With r²SCAN, we obtain for Pt(CN)$_2$ (Amm2, no. 38) a volume of 18.0 A^3/atom. With r²SCAN, we obtain for KPN2 (I-42d, #122) a volume of 12.4 A^3/atom. Calculations on Ti$_4$Ag$_9$Ga$_3$ (P4/mmm, no. 123) with r2SCAN+rVV10 yield a volume of 16.3 A^3/atom. Calculations on Sm3BiO7 (Cmcm) with r²SCAN yield a volume of 14.7 A^3/atom. With r2SCAN+rVV10, we obtain for K$_5$Hg$_3$ (P6$_3$/mcm, no. 193) a volume of 40.7 A^3/atom. With r2SCAN+rVV10, we obtain for KHgAs (P6$_3$/mmc, no. 194) a volume of 29.0 A^3/atom. Experiment gives KHgAs (P63/mmc) a volume of 29.24 Å³/atom (diffraction). Calculations on BaMgBi$_2$ (I4/mmm, no. 139) with LDA yield a volume of 32.0 A^3/atom. Calculations on WS$_2$ (tungsten(IV) sulfide) (Pnnm, no. 58) with r2SCAN+rVV10 yield a volume of 16.9 A^3/atom. When WS2 (R3m) is measured, the volume is 17.74 Å³/atom (diffraction). With r²SCAN, we obtain for KLaPd$_4$ (F$\bar{4}$3m, no. 216) a volume of 19.8 A^3/atom. With HSE, we obtain for Li$_5$AgAs$_2$ (Pm, no. 6) a volume of 15.0 A^3/atom. Calculations on Li4CuBeSi2 (P-6m2) with r²SCAN yield a volume of 14.4 A^3/atom. With r²SCAN, we obtain for ordered Cs$_{0.4}$K$_{1.6}$UO$_4$ (C2/m, no. 12) a volume of 18.3 A^3/atom. With r2SCAN+rVV10, we obtain for Li$_2$SrNF (Cmcm, no. 63) a volume of 14.7 A^3/atom. With r²SCAN, we obtain for Be$_2$AlB$_4$ (Immm, no. 71) a volume of 7.8 A^3/atom. Calculations on Cs2Au (Cmcm) with r²SCAN yield a volume of 60.4 A^3/atom. Calculations on Hf$_3$CuH$_4$ (P4/mmm, no. 123) with r²SCAN yield a volume of 10.7 A^3/atom.